Relaxed structures from a DFT study of Fe on Be's site in BeO (P63mc)

They can include metastable forms and reference structures, such as a clean host or a free molecule. Learned potentials proposed many of the starting structures, and made any amorphous part.

A periodic cell (Be51FeO52, atomic moments summing to 3.8 μB), relaxed in r2SCAN:
104
Lattice="6.7271 6.991 0 -2.6908 9.3213 0 4.0363 2.3303 8.741" pbc="T T T"
Be 2.713 10.872 0
Be 1.331 13.176 0
Be 4.02 13.221 0.001
O -0.001 6.215 1.649
O 1.342 8.544 1.646
O 4.038 8.545 1.646
O -1.347 8.55 1.646
O -0.003 10.869 1.65
O 1.345 3.89 1.657
O 4.031 3.878 1.655
O 2.695 6.218 1.651
O 5.374 6.22 1.651
O 2.698 10.877 1.652
O 5.385 10.886 1.654
O 4.029 13.214 1.653
O 6.725 8.562 1.876
Be 2.688 3.103 2.188
Be 1.347 5.447 2.184
Be 4.032 5.434 2.189
Be -0.001 7.769 2.184
Be 2.689 7.771 2.182
Be 5.366 7.767 2.236
Be -1.336 10.094 2.234
Be 1.349 10.095 2.178
Be 4.043 10.097 2.182
Be 6.725 10.129 2.248
Be 2.688 12.429 2.188
Be 5.379 12.439 2.185
Be 4.033 14.768 2.182
O 2.69 3.106 3.844
O 1.345 5.444 3.828
O 4.033 5.43 3.843
O 0 7.765 3.833
O 2.688 7.772 3.83
O 1.348 10.094 3.821
O 4.042 10.095 3.83
O 2.687 12.429 3.841
O 5.381 12.433 3.831
O 4.036 14.763 3.827
O 5.361 7.758 3.871
O 8.088 7.753 3.868
O 6.724 10.127 3.875
Be 1.343 3.898 4.375
Be 4.033 3.882 4.382
Be 2.685 6.221 4.36
Be 5.383 6.211 4.374
Be 1.342 8.544 4.364
Be 4.029 8.544 4.38
Be 6.727 8.548 4.368
Be 0.005 10.864 4.368
Be 2.692 10.863 4.353
Be 5.374 10.885 4.382
Be 4.041 13.212 4.357
Be 6.728 13.207 4.367
Be 5.383 15.527 4.379
O 2.68 6.232 6
O 5.398 6.221 6.008
O 1.337 8.547 6.014
O 4.034 8.54 6.024
O 6.732 8.549 6.019
O 9.415 8.523 5.999
O 2.69 10.85 5.989
O 5.37 10.879 6.025
O 8.06 10.888 6.006
O 4.053 13.208 5.994
O 6.733 13.206 6.017
O 5.38 15.524 6.023
O 4.035 3.883 6.068
Be 2.638 3.073 6.52
Be 4.036 5.497 6.527
Be 1.341 10.098 6.545
Be 2.743 12.392 6.511
Be 8.078 12.433 6.547
Be 4.036 14.75 6.549
Be 2.681 7.782 6.553
Be 5.39 7.777 6.553
Be 8.066 7.753 6.553
Be 4.035 10.088 6.556
Be 6.717 10.102 6.551
Be 5.393 12.43 6.552
Be 6.726 14.756 6.553
O 4.036 5.701 8.14
O 9.205 9.955 8.119
O 2.902 12.285 8.112
O 6.711 5.413 8.204
O 8.043 7.713 8.207
O 2.662 7.815 8.204
O 5.405 7.799 8.205
O 4.053 10.06 8.204
O 6.693 10.101 8.202
O 5.432 12.427 8.204
O 8.095 12.428 8.202
O 6.726 14.754 8.207
O 8.061 17.099 8.203
Fe 4.037 3.892 8.694
Be 5.405 6.274 8.74
Be 4.043 8.539 8.737
Be 9.365 8.492 8.735
Be 6.729 8.553 8.736
Be 2.728 10.823 8.732
Be 5.376 10.868 8.734
Be 8.022 10.86 8.73
Be 4.09 13.177 8.733
Be 9.399 13.276 8.74

A periodic cell (Be51FeO52, charge +2, atomic moments summing to 3.9 μB), relaxed in r2SCAN with forces of up to 0.25 eV/Å left:
104
Lattice="6.7271 6.991 0 -2.6908 9.3213 0 4.0363 2.3303 8.741" pbc="T T T"
Be 1.419 3.97 0.031
Be 5.335 6.109 0.032
Be 0.007 6.212 0.005
Be 2.684 6.226 0.002
Be -1.311 8.436 0.038
Be 1.334 8.537 0.007
Be 3.919 8.564 0.037
Be 0.118 10.882 0.033
Be 2.707 10.88 0.001
Be 5.312 10.969 0.037
Be 4.024 13.215 0.002
O 6.726 8.549 1.564
O 1.356 3.893 1.656
O 4.032 3.879 1.675
O 0.003 6.212 1.654
O 2.689 6.22 1.655
O 5.373 6.203 1.657
O -1.346 8.527 1.659
O 1.341 8.544 1.655
O 4.02 8.553 1.657
O 0.013 10.874 1.657
O 2.698 10.873 1.653
O 5.372 10.889 1.659
O 4.034 13.21 1.653
Be 2.677 3.095 2.171
Be 1.343 5.457 2.199
Be 4.019 5.453 2.164
Be 5.312 7.735 2.188
Be 0.012 7.756 2.202
Be 2.673 7.769 2.2
Be -1.281 10.052 2.188
Be 1.364 10.086 2.197
Be 4.032 10.104 2.207
Be 6.722 10.181 2.192
Be 2.714 12.414 2.156
Be 5.384 12.448 2.199
Be 4.036 14.749 2.202
O 2.694 3.109 3.848
O 1.347 5.441 3.838
O 4.034 5.43 3.848
O 0 7.767 3.84
O 2.688 7.767 3.839
O 5.388 7.771 3.808
O 8.068 7.771 3.809
O 1.345 10.096 3.837
O 4.034 10.099 3.842
O 6.728 10.091 3.811
O 2.687 12.431 3.847
O 5.38 12.432 3.839
O 4.034 14.758 3.838
Be 4.038 3.881 4.024
Be 1.33 3.898 4.361
Be 2.675 6.226 4.369
Be 5.397 6.221 4.361
Be 1.341 8.542 4.375
Be 4.031 8.545 4.367
Be 6.728 8.545 4.363
Be 0.002 10.857 4.361
Be 2.688 10.857 4.367
Be 5.375 10.88 4.367
Be 4.051 13.213 4.368
Be 6.725 13.209 4.374
Be 5.384 15.529 4.367
O 2.687 6.223 6.016
O 5.39 6.22 6.009
O 4.039 8.541 6.014
O 6.729 8.549 6.01
O 9.409 8.538 6.009
O 1.34 8.553 6.025
O 2.689 10.867 6.015
O 5.377 10.875 6.015
O 8.062 10.88 6.008
O 4.045 13.205 6.017
O 6.736 13.207 6.023
O 5.376 15.53 6.016
O 4.035 3.884 6.5
Be 4.037 5.57 6.529
Be 8.056 7.746 6.545
Be 2.681 7.793 6.548
Be 5.39 7.787 6.545
Be 9.301 10.035 6.527
Be 1.339 10.093 6.548
Be 4.047 10.081 6.549
Be 6.705 10.099 6.546
Be 2.803 12.362 6.532
Be 5.41 12.425 6.548
Be 8.069 12.436 6.55
Be 4.044 14.758 6.547
Be 6.726 14.76 6.55
O 6.717 5.419 8.215
O 4.037 5.68 8.21
O 8.046 7.731 8.206
O 2.672 7.805 8.204
O 5.396 7.792 8.2
O 9.203 9.976 8.208
O 4.048 10.072 8.203
O 6.692 10.097 8.199
O 2.901 12.307 8.211
O 5.427 12.423 8.204
O 8.094 12.422 8.212
O 6.726 14.759 8.211
O 8.063 17.108 8.211
Fe 4.032 3.876 8.462
Be 5.382 15.518 8.739

A periodic cell (Be51FeO52, charge +4, atomic moments summing to 2 μB), relaxed in r2SCAN with forces of up to 0.18 eV/Å left:
104
Lattice="6.7271 6.991 0 -2.6908 9.3213 0 4.0363 2.3303 8.741" pbc="T T T"
Be 0.012 6.212 0.011
Be 2.697 6.226 0.008
Be 1.335 8.54 0.011
Be 2.705 10.878 0.004
Be 1.358 13.187 0.008
Be 4.027 13.196 0.005
Be 1.458 3.987 0.051
Be 5.349 6.068 0.053
Be -1.341 8.41 0.055
Be 3.911 8.579 0.058
Be 0.12 10.922 0.051
Be 5.297 10.966 0.059
O 6.706 8.56 1.496
O 1.337 8.545 1.649
O 2.695 10.867 1.648
O 4.037 13.204 1.648
O 1.356 3.901 1.661
O 4.034 3.877 1.683
O 0.003 6.216 1.651
O 2.694 6.223 1.653
O 5.376 6.201 1.662
O -1.354 8.536 1.654
O 4.021 8.546 1.657
O -0.002 10.877 1.654
O 5.376 10.89 1.658
Be 2.673 3.099 2.184
Be 1.346 5.469 2.204
Be 4.017 5.452 2.173
Be 5.3 7.726 2.2
Be 0.005 7.761 2.205
Be 2.661 7.771 2.206
Be -1.276 10.048 2.202
Be 1.357 10.09 2.199
Be 4.027 10.105 2.212
Be 6.725 10.199 2.201
Be 2.714 12.413 2.16
Be 5.379 12.459 2.207
Be 4.032 14.746 2.212
O 1.347 5.44 3.839
O -0.003 7.766 3.836
O 2.69 7.766 3.838
O 5.389 7.771 3.805
O 8.064 7.77 3.806
O 1.342 10.094 3.831
O 4.033 10.099 3.837
O 6.731 10.096 3.808
O 2.689 12.425 3.845
O 5.381 12.431 3.839
O 4.036 14.755 3.837
O 2.695 3.106 3.85
O 4.039 5.433 3.85
Be 4.042 3.881 4.006
Be 1.34 3.894 4.365
Be 2.683 6.221 4.369
Be 5.408 6.219 4.364
Be 1.35 8.535 4.377
Be 4.042 8.544 4.373
Be 6.731 8.545 4.363
Be 0.005 10.851 4.361
Be 2.69 10.851 4.367
Be 5.381 10.872 4.373
Be 4.054 13.21 4.369
Be 6.735 13.203 4.381
Be 5.387 15.525 4.373
O 2.691 6.222 6.019
O 5.396 6.226 6.01
O 1.344 8.542 6.019
O 4.041 8.543 6.015
O 9.411 8.528 6.007
O 6.735 8.551 6.01
O 2.68 10.869 6.015
O 5.377 10.875 6.014
O 8.064 10.874 6.013
O 4.036 13.208 6.019
O 6.735 13.201 6.024
O 5.383 15.528 6.015
O 4.019 3.893 6.49
Be 4.047 5.563 6.481
Be 8.055 7.746 6.546
Be 2.683 7.792 6.546
Be 5.391 7.794 6.543
Be 9.312 10.028 6.48
Be 1.333 10.082 6.545
Be 4.037 10.09 6.542
Be 6.702 10.098 6.545
Be 2.774 12.377 6.475
Be 5.395 12.429 6.546
Be 8.068 12.435 6.546
Be 4.049 14.769 6.545
Be 6.724 14.76 6.553
O 6.726 5.434 8.217
O 4.091 5.642 8.216
O 8.053 7.736 8.211
O 2.69 7.785 8.203
O 5.392 7.8 8.201
O 9.265 9.947 8.215
O 4.031 10.102 8.199
O 6.712 10.098 8.201
O 2.814 12.357 8.219
O 5.394 12.426 8.204
O 8.104 12.413 8.213
O 6.727 14.751 8.214
O 8.063 17.087 8.211
Fe 3.993 3.906 8.444

A periodic cell (Be51FeO52, charge +4, atomic moments summing to 3.8 μB), relaxed in r2SCAN with forces of up to 0.19 eV/Å left:
104
Lattice="6.7271 6.991 0 -2.6908 9.3213 0 4.0363 2.3303 8.741" pbc="T T T"
Be 0.009 6.199 0.011
Be 2.687 6.228 0.009
Be 1.332 8.54 0.009
Be 3.893 8.582 0.048
Be 0.142 10.903 0.049
Be 2.704 10.882 0.003
Be 1.359 13.193 0.009
Be 4.025 13.207 0.004
Be 1.454 3.954 0.052
Be 5.343 6.088 0.052
Be -1.317 8.404 0.057
Be 5.281 10.956 0.051
O 6.724 8.533 1.524
O 4.035 13.211 1.648
O 1.353 3.891 1.657
O 4.033 3.882 1.68
O 0.003 6.211 1.65
O 2.689 6.223 1.653
O 5.37 6.207 1.654
O -1.345 8.53 1.654
O 1.336 8.546 1.653
O 4.014 8.552 1.657
O 0.015 10.877 1.658
O 2.697 10.875 1.651
O 5.372 10.885 1.655
Be 2.675 3.096 2.179
Be 1.344 5.462 2.199
Be 4.014 5.455 2.171
Be 5.297 7.733 2.193
Be 0.007 7.758 2.203
Be 2.661 7.773 2.203
Be -1.271 10.051 2.192
Be 1.361 10.091 2.199
Be 4.023 10.107 2.208
Be 6.721 10.193 2.196
Be 2.712 12.418 2.158
Be 5.377 12.455 2.197
Be 4.031 14.755 2.203
O 2.695 3.109 3.849
O 1.346 5.442 3.833
O 4.036 5.432 3.849
O -0.003 7.768 3.836
O 2.687 7.766 3.839
O 5.389 7.771 3.805
O 8.068 7.771 3.804
O 1.344 10.095 3.835
O 4.032 10.103 3.837
O 6.73 10.093 3.804
O 2.69 12.428 3.845
O 5.381 12.433 3.831
O 4.036 14.757 3.832
Be 4.042 3.881 4.015
Be 1.338 3.893 4.362
Be 2.684 6.217 4.371
Be 5.404 6.216 4.362
Be 1.356 8.537 4.387
Be 4.046 8.54 4.373
Be 6.732 8.541 4.364
Be 0.005 10.857 4.365
Be 2.695 10.855 4.373
Be 5.388 10.869 4.374
Be 4.058 13.212 4.37
Be 6.741 13.2 4.385
Be 5.387 15.529 4.375
O 2.689 6.217 6.017
O 5.39 6.216 6.011
O 4.041 8.539 6.011
O 6.729 8.548 6.007
O 9.407 8.539 6.014
O 1.344 8.55 6.025
O 2.69 10.87 6.018
O 5.376 10.877 6.009
O 8.056 10.881 6.004
O 4.049 13.209 6.012
O 6.736 13.209 6.02
O 5.38 15.535 6.016
O 4.033 3.87 6.486
Be 4.038 5.547 6.484
Be 5.387 7.784 6.543
Be 8.052 7.754 6.546
Be 9.301 10.045 6.485
Be 4.037 10.086 6.549
Be 6.696 10.099 6.549
Be 2.799 12.376 6.491
Be 4.048 14.765 6.548
Be 2.679 7.789 6.552
Be 1.334 10.098 6.551
Be 5.401 12.434 6.556
Be 8.06 12.438 6.553
Be 6.719 14.768 6.561
O 6.733 5.43 8.217
O 4.037 5.617 8.213
O 2.683 7.787 8.204
O 5.382 7.769 8.199
O 8.05 7.753 8.209
O 9.21 10.03 8.212
O 4.038 10.081 8.2
O 6.686 10.095 8.2
O 2.893 12.354 8.213
O 5.421 12.428 8.206
O 8.083 12.426 8.211
O 6.727 14.764 8.214
O 8.064 17.118 8.213
Fe 4.035 3.851 8.456

A periodic cell (Be51FeO52, charge -4), relaxed in r2SCAN with forces of up to 0.14 eV/Å left:
104
Lattice="6.7271 6.991 0 -2.6908 9.3213 0 4.0363 2.3303 8.741" pbc="T T T"
Be 4.124 8.553 0.015
Be 1.212 3.507 0.122
Be 5.525 10.41 0.136
Fe 0.084 1.749 0.22
Be -0.5 11.058 0.152
O -1.334 8.528 1.64
O 4.045 3.879 1.666
O 0.001 6.234 1.667
O 2.695 6.241 1.669
O 5.35 6.198 1.669
O 3.997 8.547 1.696
O 1.338 8.551 1.659
O 0.058 10.887 1.731
O 2.708 10.878 1.665
O 5.328 10.949 1.741
O 4.029 13.234 1.659
O 1.408 3.974 1.762
Be 6.722 9.998 1.842
Be -1.4 10.143 1.978
O 6.633 8.426 2.126
Be 2.678 3.117 2.22
Be 4.02 5.429 2.172
Be 1.341 5.463 2.192
Be -0.006 7.78 2.172
Be 2.674 7.785 2.18
Be 1.357 10.105 2.17
Be 4.057 10.11 2.213
Be 2.703 12.429 2.169
Be 5.385 12.449 2.184
Be 4.036 14.788 2.169
Be 5.303 7.736 2.268
O 4.023 5.425 3.826
O 1.331 5.467 3.847
O 0 7.773 3.839
O 2.665 7.783 3.834
O 1.361 10.091 3.838
O 2.702 12.428 3.823
O 4.044 14.77 3.816
O 2.697 3.106 3.861
O 5.297 7.736 3.925
O 8.109 7.748 3.948
O 4.037 10.094 3.862
O 5.386 12.453 3.853
O 6.728 10.125 3.979
Be 2.663 6.232 4.346
Be 6.74 8.559 4.319
Be 1.32 3.886 4.374
Be 4.031 3.87 4.362
Be 5.389 6.215 4.368
Be 4.016 8.541 4.414
Be 1.335 8.551 4.38
Be -0.008 10.861 4.378
Be 2.697 10.861 4.362
Be 5.41 10.871 4.387
Be 4.053 13.219 4.365
Be 6.724 13.216 4.386
Be 5.389 15.559 4.385
O 2.652 6.25 5.936
O 4.048 3.877 5.97
O 5.439 6.218 5.955
O 1.332 8.55 6.016
O 4.03 8.543 6.034
O 9.437 8.536 6.017
O 2.69 10.839 5.973
O 5.368 10.883 6.044
O 8.087 10.904 6.023
O 4.061 13.219 5.98
O 6.735 13.217 6.021
O 5.399 15.522 6.037
O 6.738 8.543 6.052
Be 4.043 5.484 6.408
Be 2.723 12.413 6.505
Be 2.694 3.107 6.57
Be 2.696 7.765 6.615
Be 5.397 7.76 6.61
Be 8.073 7.77 6.566
Be 1.346 10.1 6.561
Be 4.042 10.094 6.586
Be 6.741 10.102 6.575
Be 5.386 12.431 6.619
Be 8.094 12.441 6.572
Be 4.041 14.754 6.572
Be 6.733 14.755 6.578
O 4.022 5.747 7.864
O 2.884 12.253 8.01
O 9.271 9.977 8.121
O 6.766 5.454 8.176
O 8.069 7.73 8.218
O 2.678 7.899 8.187
O 5.401 7.858 8.201
O 4.064 10.086 8.211
O 6.736 10.101 8.222
O 5.507 12.388 8.188
O 8.091 12.43 8.196
O 6.742 14.757 8.218
O 8.059 17.093 8.197
Be 4.045 8.525 8.714
Be 6.712 8.546 8.726
Be 9.423 8.563 8.737
Be 2.694 10.891 8.705
Be 5.397 10.904 8.713
Be 6.745 13.182 8.729
Be 5.366 15.513 8.739
Be 8.101 15.537 8.731

A periodic cell (Be51FeO52, charge -4, atomic moments summing to 2 μB), relaxed in r2SCAN with forces of up to 0.29 eV/Å left:
104
Lattice="6.7271 6.991 0 -2.6908 9.3213 0 4.0363 2.3303 8.741" pbc="T T T"
Be 4.132 8.547 0.013
Fe 0.066 1.671 0.091
Be 1.244 3.553 0.073
Be 5.494 10.419 0.115
Be -0.469 11.028 0.118
O -1.346 8.553 1.61
O 4.045 3.884 1.661
O 1.392 3.956 1.728
O -0.001 6.236 1.662
O 2.7 6.236 1.669
O 5.363 6.219 1.657
O 4.001 8.546 1.694
O 1.338 8.553 1.654
O 0.068 10.896 1.717
O 2.715 10.88 1.663
O 5.351 10.93 1.706
O 4.028 13.236 1.658
Be 6.739 9.967 1.783
Be -1.436 10.217 1.849
Be 2.678 3.116 2.219
Be 4.026 5.435 2.177
Be 1.338 5.454 2.183
Be -0.015 7.794 2.165
Be 2.671 7.784 2.181
Be 1.355 10.105 2.171
Be 4.065 10.106 2.208
Be 2.701 12.432 2.171
Be 5.391 12.438 2.171
Be 4.043 14.798 2.166
Be 5.308 7.757 2.278
O 6.647 8.502 2.37
O 4.02 5.415 3.829
O 1.337 5.466 3.836
O -0.006 7.766 3.828
O 2.653 7.785 3.831
O 1.367 10.091 3.83
O 2.697 12.429 3.826
O 5.378 12.453 3.837
O 4.039 14.774 3.81
O 2.699 3.108 3.863
O 5.24 7.701 3.938
O 4.045 10.092 3.853
O 8.145 7.729 3.991
O 6.731 10.178 4.028
Be 6.746 8.568 4.05
Be 2.662 6.235 4.342
Be 2.701 10.853 4.35
Be 1.323 3.895 4.391
Be 4.027 3.874 4.374
Be 5.38 6.209 4.379
Be 1.325 8.549 4.372
Be 4.007 8.536 4.422
Be -0.004 10.854 4.381
Be 5.41 10.879 4.4
Be 4.055 13.224 4.352
Be 6.722 13.21 4.372
Be 5.39 15.561 4.388
O 2.648 6.252 5.934
O 4.051 3.89 6.001
O 5.439 6.21 5.965
O 1.325 8.548 6.01
O 4.027 8.544 6.039
O 9.443 8.533 6.02
O 2.691 10.825 5.957
O 8.096 10.904 6.035
O 4.063 13.218 5.967
O 6.732 13.212 6.013
O 5.397 15.508 6.039
O 6.736 8.543 6.093
O 5.361 10.889 6.052
Be 4.039 5.519 6.435
Be 2.685 3.092 6.55
Be 8.055 7.771 6.541
Be 2.737 12.393 6.472
Be 2.695 7.771 6.614
Be 5.416 7.771 6.604
Be 1.345 10.096 6.553
Be 4.049 10.088 6.579
Be 6.738 10.082 6.559
Be 5.384 12.428 6.614
Be 8.088 12.439 6.561
Be 4.045 14.751 6.56
Be 6.728 14.752 6.572
O 4.006 5.873 7.883
O 2.916 12.206 7.968
O 9.264 9.945 8.102
O 6.76 5.445 8.17
O 8.067 7.718 8.223
O 5.409 7.843 8.217
O 2.662 7.925 8.182
O 4.083 10.071 8.207
O 6.744 10.103 8.228
O 5.498 12.397 8.191
O 8.081 12.429 8.185
O 6.738 14.757 8.216
O 8.056 17.097 8.195
Be 4.046 8.513 8.711
Be 6.714 8.548 8.719
Be 9.397 8.526 8.72
Be 2.727 10.843 8.681
Be 5.409 10.9 8.71
Be 6.743 13.185 8.729
Be 5.364 15.506 8.732
Be 8.091 15.542 8.732

A periodic cell (Be51FeO52, charge -3, atomic moments summing to 2.8 μB), relaxed in r2SCAN with forces of up to 0.21 eV/Å left:
104
Lattice="6.7271 6.991 0 -2.6908 9.3213 0 4.0363 2.3303 8.741" pbc="T T T"
Fe 0.098 1.571 0.061
Be -0.42 10.982 0.097
Be 1.257 3.397 0.15
O -1.332 8.529 1.625
O 1.347 8.54 1.645
O 1.371 3.911 1.745
O 4.05 3.889 1.657
O 0.005 6.216 1.655
O 2.701 6.223 1.657
O 5.367 6.217 1.659
O 4.013 8.545 1.656
O 0.106 10.89 1.737
O 2.729 10.881 1.659
O 5.385 10.9 1.65
O 4.035 13.224 1.651
Be -1.417 10.226 1.801
Be 2.706 3.097 2.221
Be 1.351 5.444 2.17
Be 4.034 5.431 2.179
Be -0.006 7.786 2.17
Be 2.677 7.773 2.17
O 6.606 8.544 2.176
Be 1.367 10.092 2.176
Be 4.064 10.097 2.174
Be 6.733 10.09 2.215
Be 2.697 12.432 2.176
Be 5.392 12.441 2.173
Be 4.05 14.8 2.169
Be 5.32 7.751 2.281
O 4.026 5.424 3.836
O 1.346 5.462 3.834
O -0.002 7.767 3.83
O 2.672 7.776 3.827
O 1.365 10.081 3.831
O 4.059 10.089 3.824
O 2.697 12.427 3.828
O 5.383 12.442 3.82
O 4.037 14.779 3.813
O 2.697 3.114 3.872
O 5.283 7.717 3.934
O 6.728 10.178 3.918
O 8.105 7.756 3.962
Be 6.736 8.536 4.269
Be 2.699 10.847 4.335
Be 4.055 13.232 4.341
Be 1.343 3.907 4.389
Be 4.033 3.879 4.385
Be 2.678 6.226 4.355
Be 5.377 6.203 4.397
Be 1.333 8.546 4.365
Be 4.014 8.537 4.411
Be -0.012 10.853 4.365
Be 5.386 10.89 4.396
Be 6.727 13.216 4.37
Be 5.388 15.573 4.371
O 2.685 10.816 5.931
O 4.076 13.231 5.941
O 4.047 3.886 6.021
O 2.663 6.239 5.969
O 5.41 6.206 6.004
O 1.332 8.542 6.013
O 4.015 8.541 6.035
O 9.435 8.544 6.02
O 6.726 8.556 6.019
O 5.36 10.878 6.028
O 8.071 10.9 6.021
O 6.731 13.214 6.01
O 5.393 15.524 6.029
Be 4.039 5.492 6.534
Be 8.064 7.771 6.537
Be 1.345 10.105 6.539
Be 2.762 12.386 6.463
Be 2.677 3.099 6.562
Be 2.682 7.775 6.569
Be 5.398 7.764 6.603
Be 4.029 10.093 6.582
Be 6.719 10.092 6.559
Be 5.374 12.431 6.611
Be 8.074 12.44 6.557
Be 4.046 14.752 6.568
Be 6.719 14.757 6.564
O 3.058 12.146 7.915
O 3.956 5.767 8.04
O 9.228 10.003 8.134
O 6.782 5.444 8.171
O 8.068 7.734 8.202
O 2.643 7.835 8.208
O 5.412 7.851 8.186
O 4.068 10.019 8.212
O 6.718 10.098 8.206
O 5.527 12.38 8.184
O 8.099 12.444 8.201
O 6.739 14.763 8.212
O 8.059 17.097 8.187
Be 4.086 8.507 8.72
Be 6.71 8.53 8.713
Be 9.391 8.552 8.724
Be 2.732 10.859 8.691
Be 5.381 10.891 8.707
Be 8.051 10.869 8.724
Be 6.729 13.191 8.732
Be 9.409 13.268 8.721
Be 5.362 15.517 8.729
Be 8.06 15.568 8.735

A periodic cell (Be51FeO52, charge -1, atomic moments summing to 2.8 μB), relaxed in r2SCAN with forces of up to 0.35 eV/Å left:
104
Lattice="6.7271 6.991 0 -2.6908 9.3213 0 4.0363 2.3303 8.741" pbc="T T T"
Fe 0.004 1.552 0.015
O -0.001 6.211 1.648
O 2.694 6.218 1.65
O -1.345 8.545 1.649
O 1.34 8.546 1.648
O 4.032 8.546 1.65
O 5.383 10.883 1.65
O 1.345 3.886 1.652
O 4.031 3.874 1.653
O 5.372 6.214 1.654
O 0.003 10.869 1.653
O 2.701 10.877 1.652
O 4.029 13.213 1.652
O 6.725 8.546 1.987
Be 2.681 3.099 2.184
Be 1.346 5.437 2.175
Be 4.034 5.433 2.183
Be -0.004 7.768 2.178
Be 2.691 7.772 2.178
Be 5.377 7.769 2.227
Be -1.347 10.097 2.225
Be 1.348 10.098 2.176
Be 4.049 10.094 2.18
Be 6.725 10.101 2.226
Be 2.689 12.429 2.184
Be 5.38 12.43 2.178
Be 4.033 14.773 2.176
O 2.689 3.104 3.839
O 1.344 5.444 3.822
O 4.032 5.428 3.836
O -0.001 7.763 3.831
O 2.684 7.773 3.828
O 1.351 10.093 3.821
O 4.04 10.097 3.832
O 2.689 12.429 3.834
O 5.38 12.434 3.827
O 4.038 14.762 3.824
O 8.101 7.746 3.887
O 5.348 7.752 3.888
O 6.723 10.135 3.887
Be 1.342 3.895 4.376
Be 4.032 3.881 4.389
Be 2.685 6.219 4.356
Be 5.381 6.21 4.375
Be 1.341 8.544 4.365
Be 4.028 8.543 4.382
Be 6.727 8.546 4.356
Be 0.006 10.866 4.376
Be 2.691 10.867 4.359
Be 5.377 10.884 4.382
Be 4.039 13.213 4.359
Be 6.727 13.205 4.364
Be 5.384 15.529 4.383
O 4.037 3.883 6.044
O 2.673 6.232 5.985
O 5.404 6.219 6.001
O 1.338 8.546 6.012
O 4.031 8.541 6.026
O 9.42 8.524 6.002
O 6.73 8.551 6.021
O 2.69 10.849 5.988
O 5.368 10.882 6.026
O 8.057 10.895 6.002
O 4.058 13.213 5.988
O 6.732 13.208 6.011
O 5.384 15.522 6.026
Be 2.651 3.085 6.549
Be 4.036 5.484 6.544
Be 1.342 10.103 6.55
Be 2.732 12.403 6.54
Be 2.682 7.774 6.559
Be 5.389 7.77 6.557
Be 8.068 7.759 6.554
Be 4.033 10.092 6.562
Be 6.721 10.103 6.556
Be 5.39 12.433 6.559
Be 8.081 12.432 6.551
Be 4.033 14.75 6.553
Be 6.728 14.757 6.556
O 4.034 5.753 8.096
O 9.145 9.94 8.101
O 2.967 12.267 8.091
O 6.719 5.416 8.201
O 8.04 7.707 8.204
O 2.652 7.825 8.204
O 5.41 7.806 8.204
O 4.055 10.051 8.204
O 6.678 10.104 8.203
O 5.449 12.431 8.205
O 8.091 12.433 8.2
O 6.727 14.758 8.207
O 8.061 17.104 8.199
Be 5.382 6.249 8.725
Be 4.041 8.534 8.731
Be 9.371 8.524 8.727
Be 6.731 8.555 8.73
Be 2.721 10.855 8.724
Be 5.369 10.873 8.731
Be 8.039 10.859 8.724
Be 4.073 13.176 8.728
Be 6.756 13.205 8.737
Be 9.422 13.253 8.726
Be 5.364 15.51 8.738
Be 8.056 15.563 8.738

A periodic cell (Be51FeO52, charge +1, atomic moments summing to 4.8 μB), relaxed in r2SCAN with forces of up to 0.10 eV/Å left:
104
Lattice="6.7271 6.991 0 -2.6908 9.3213 0 4.0363 2.3303 8.741" pbc="T T T"
Be 1.393 3.948 0.008
Be 5.338 6.141 0.008
Be 2.69 6.223 0
Be -1.315 8.471 0.007
Be 3.954 8.555 0.006
Be 0.083 10.873 0.009
Be 2.706 10.881 0.002
Be 5.339 10.948 0.007
Be 1.341 13.188 0.003
Be 4.023 13.216 0.002
O -0.001 6.214 1.647
O -1.347 8.546 1.647
O 1.343 8.545 1.647
O 4.036 8.545 1.646
O 5.385 10.879 1.647
O 1.345 3.883 1.65
O 4.032 3.879 1.654
O 2.692 6.215 1.651
O 5.375 6.216 1.651
O -0.001 10.872 1.651
O 2.696 10.876 1.651
O 4.031 13.21 1.651
O 6.726 8.546 1.806
Be 2.693 3.106 2.195
Be 1.345 5.448 2.187
Be 4.026 5.43 2.192
Be 5.332 7.743 2.242
Be 0.006 7.762 2.19
Be 2.681 7.768 2.188
Be -1.3 10.068 2.242
Be 1.356 10.092 2.187
Be 4.036 10.101 2.191
Be 6.726 10.154 2.242
Be 2.69 12.428 2.189
Be 5.38 12.44 2.188
Be 4.034 14.757 2.19
O 2.69 3.105 3.847
O 1.345 5.44 3.828
O 4.035 5.431 3.845
O -0.001 7.765 3.834
O 2.689 7.772 3.83
O 1.347 10.095 3.828
O 4.041 10.095 3.832
O 2.688 12.429 3.844
O 5.382 12.429 3.831
O 4.038 14.762 3.83
O 5.371 7.763 3.856
O 8.08 7.759 3.857
O 6.724 10.11 3.857
Be 1.341 3.896 4.369
Be 4.035 3.881 4.365
Be 2.682 6.223 4.356
Be 5.388 6.211 4.369
Be 1.342 8.543 4.368
Be 4.028 8.546 4.38
Be 6.727 8.546 4.38
Be 0.006 10.864 4.369
Be 2.692 10.864 4.355
Be 5.373 10.882 4.38
Be 4.044 13.21 4.355
Be 6.727 13.206 4.368
Be 5.384 15.525 4.381
O 2.681 6.229 6.002
O 5.395 6.22 6.009
O 1.339 8.549 6.018
O 4.034 8.542 6.023
O 6.73 8.549 6.023
O 9.413 8.531 6.009
O 2.69 10.858 6.001
O 5.373 10.878 6.023
O 8.059 10.886 6.008
O 4.051 13.208 6.002
O 6.732 13.207 6.018
O 5.379 15.527 6.025
O 4.035 3.884 6.067
Be 2.641 3.08 6.484
Be 4.035 5.494 6.481
Be 2.681 7.782 6.548
Be 5.386 7.777 6.549
Be 1.342 10.095 6.544
Be 6.714 10.101 6.549
Be 2.739 12.399 6.478
Be 5.396 12.429 6.548
Be 8.073 12.436 6.543
Be 4.04 14.754 6.547
Be 8.064 7.754 6.55
Be 4.039 10.089 6.55
Be 6.727 14.758 6.553
O 4.036 5.632 8.143
O 9.248 10.002 8.144
O 2.856 12.332 8.141
O 6.718 5.421 8.208
O 8.05 7.734 8.206
O 2.672 7.803 8.203
O 5.396 7.79 8.203
O 4.046 10.074 8.202
O 6.699 10.099 8.202
O 5.42 12.427 8.205
O 8.089 12.429 8.205
O 6.727 14.758 8.208
O 8.064 17.104 8.205
Fe 4.033 3.885 8.698
Be 4.041 8.541 8.739
Be 5.373 10.87 8.74
